Calculated properties

Crystal; Space group; System; Functional; Remark; Result; experiment
cubic zirconium(IV) oxide; -; -; LDA; -; theoretical smallest direct gap 3.832 eV; ZrO2 (monoclinic, P21/c): smallest direct gap = 5.3 eV (electron energy loss spectroscopy)
In2Ga2PSbAs2; C2; +1.5% uniaxial strain along [010]; SevenNet-0+D3(BJ) (machine-learned potential); -; volume 26.2 Å³/atom; -
MoAg intermetallic; #67; -; PBEsol; -; "density of states within about 0.2 eV of the Fermi level 0.606 states/eV per atom; mean Fermi velocity 5.638 10⁵ m/s; Drude plasma energy (mean over directions) 6.255 eV; resistivity times mean free path, ρλ (mean over directions) 8.609 10⁻¹⁶ Ω m²"; -
zirconium titanate; #119; fixed HfZrO4 cell; GW (G0W0@PBE); -; theoretical band gap 3.62 eV; unstrained ZrTiO4 (alloy, Pbcn): band gap = 3.65 eV (diffuse reflectance at room temperature)
ruthenium niobium oxide (RuNbO4); #14; -; MACE-MPA-0 (machine-learned potential); -; volume 11.5 Å³/atom; -
niobium molybdenum telluride (NbMoTe4); -; two-dimensional crystal, strained -0.5% along both in-plane axes; PBE; -; "density of states within about 0.2 eV of the Fermi level 0.333 states/eV per atom; energy relative to the unstrained cell 0.625 meV/atom; mean in-plane stress, positive in tension -0.531 N/m"; -
barium tin titanium oxide (Ba2SnTiO6); #99; -; PBE+U; -; volume 14.1 Å³/atom; -
hafnium tantalum niobium carbide (HfTaNbC3); #164; P-3m1-ordered, unlike-pair fraction 0%; PET-OMat-S (machine-learned potential); -; formation energy -0.74 eV/atom; -
cesium rubidium fluoride (Cs3RbF4); #65; -; HSE06@PBE; -; theoretical band gap 7.22 eV; -
Ge3 Si1; #156; -; LDA; without LO-TO splitting; highest zone-center phonon frequency 400 cm-1; -
rhombohedral Ba2BiTaO6; -; biaxial ε∥ = +2%, (0001) plane; PBE0@PBE; -; theoretical smallest direct gap 4.367 eV; Ba2BiTaO6 (R-3): band gap = 3.2 eV (film, 40 nm, optical absorption)
lanthanum zirconium titanium oxide (La2ZrTiO7); #36; +2% axial strain along [100] at fixed cross-section; PBEsol; -; "energy relative to the unstrained cell 4.219 meV/atom; uniaxial stress, positive in tension 5.371 GPa"; -
B2 Ba1 Cu1 O5; #5; biaxial ε∥ = +1.5%, (001) plane; PBE; -; net magnetic moment 0.11 μB/atom; -
lanthanum yttriate; #167; 3 GPa; PBEsol; -; "lattice constant a 5.989 Å; lattice constant c 14.27 Å; density 6.198 g/cm³; mean distance to the nearest neighbour 2.229 Å; mean distance from the Y site to its 6 nearest neighbours 2.214 Å"; -
Al5 As3 P2; #160; biaxial ε∥ = -1%, (0001) plane; PBE; -; strain normal to the (0001) plane 0.513 %; -
Ba2 Bi3 P1 Pd4; #99; -; PET-OMat-S (machine-learned potential); -; lowest optical phonon at the zone centre (negative if imaginary) 33.82 cm⁻¹; -
ZrTiSi2; Cmmm; -; PBE; -; "density 4.945 g/cm³; mean distance to the nearest neighbour 2.649 Å; lattice constant a 3.784 Å; lattice constant b 4.537 Å; lattice constant c 7.638 Å; mean distance from the Zr site to its 12 nearest neighbours 2.922 Å"; -
Mo1 Nb1 S1 Se3; #156; ε_[1-100] = -1%, uniaxial; PBE+D3(BJ); -; "lattice constant a 3.289 Å; lattice constant c 12.46 Å; density 6.470 g/cm³; mean distance to the nearest neighbour 2.511 Å; shortest distance from Se to its first shell of neighbours 2.535 Å; longest distance from Se to its first shell of neighbours 2.573 Å"; -
titanium niobium oxide (TiNbO4); #119; -; PBE; -; volume 12.6 Å³/atom; -
Ga6AlSb7; Imm2; +1% biaxial strain in the (001) plane; MACE-MPA-0 (machine-learned potential); -; "energy relative to the unstrained cell 1.206 meV/atom; mean in-plane stress, positive in tension 0.641 GPa"; -
Ru2IrAg; Pmm2; -0.5% biaxial strain in the (001) plane; PBEsol; -; "longest distance from Ru to its first shell of neighbours 2.923 Å; strain normal to the (001) plane 0.487 %"; -
Hg4 S1 Se1 Te2; #156; -; r²SCAN; -; volume 31.7 Å³/atom; -
CsGaS2-mC16; C2/c; +1.2% biaxial strain in the (001) plane; HSE06@PBE; -; theoretical band gap 4.00 eV; -
GaInAlN3; Imm2; -; r²SCAN; -; volume 10.2 Å³/atom; -